Calculated properties

Crystal & Symmetry & Case & lab value & Theory & Theoretical band gap [eV] \\
\hline
Rb2KNaS4 & C2 & - & - & HSE06 & 3.08 \\
Mo1 O8 P2 & P1, #1 & - & - & r2SCANh & 2.99 \\
Be2 Cu1 Ga1 Se4 & I$\bar{4}$2m, #121 & - & - & r2SCANh & 2.69 \\
Cd1 Cr2 Te4 & Fd$\bar{3}$m, #227 & - & - & r2SCANh & 0.57 \\
Ge4 Na1 Os1 & I4/mcm, #140 & non-spin-polarized & - & r²SCAN & 0.00 \\
Ag2 Bi3 Li7 & Imm2, #44 & - & - & HSE06 & 0.16 \\
lanthanum oxybromide (LaOBr) & P4/nmm, #129 & - & optical gap 5.35 eV (powder, diffuse reflectance edge) & DD-r2SCANH with spin-orbit coupling & 6.06 \\
Ag1 I6 Mo1 Rb2 & Fm$\bar{3}$m, #225 & - & - & HSE06 & 1.81 \\
Ag1 As2 Li1 Mn2 & P4$_{2}$22, #93 & - & - & HSE06 & 1.28 \\
Mg1 Si2 Sr2 Zn1 & Pmc2$_{1}$, #26 & - & - & HSE06 & 0.00 \\
As1 Li1 N2 & Pna2$_{1}$, #33 & - & - & HSE06 & 4.92 \\
Cr3 Cu1 F20 Mn4 & P$\bar{1}$, #2 & - & - & r2SCAN+U & 0.05 \\